| Formula | Symmetry | Theory | E$_{form}$ [eV atom⁻¹] | lab value |
|---|---|---|---|---|
| A15 GeV$_3$ | - | DFT-PBEsol | -0.4 | formation enthalpy -141.2 kJ/mol (cubic, 298 K) |
| Pr2ZnSb4 | P-4m2 | DFT-r2SCAN | -0.9 | - |
| hexagonal Hg$_2$La | P6/mmm | vdW-DF-cx | -0.6 | - |
| Cs3IO5 | Cmcm | r2SCANh | -1.2 | - |
| triclinic Al$_2$H$_4$O$_9$Si$_2$ | P1 | r2SCAN+D4 | -2.5 | formation enthalpy -4120 kJ/mol (powder, 298 K, drop-solution calorimetry in lead borate) |
| LuNiSi2 | Cmcm | DFT-r2SCAN | -0.8 | - |
| tetragonal Co$_2$Si$_2$Zr | I4/mmm | DFT-PBEsol | -0.9 | - |
| tetragonal HgTi | P4/mmm | DFT-r2SCAN | -0.1 | - |
| cubic Rb3Bi | Fm-3m | r2SCAN+rVV10 | -0.5 | - |
| cubic NiSc$_2$ | Fd-3m | DFT-r2SCAN | -0.3 | - |
| cubic Cl$_3$La$_3$S | Pm-3m | r2SCAN+rVV10 | -2.3 | - |
| TbTiO3F | P21/c | DFT-r2SCAN | -3.8 | - |
| WC-type MoP | - | DFT-r2SCAN | -0.7 | - |
| rhombohedral ScSe$_2$Tl | R-3m | r2SCAN+rVV10 | -1.5 | - |
| tetragonal Al$_4$ScTa$_2$ | I4/mmm | DFT-r2SCAN | -0.4 | - |
| monoclinic CrNa$_2$O$_4$Rb | P2$_1$/m | r2SCAN+U | -2.0 | - |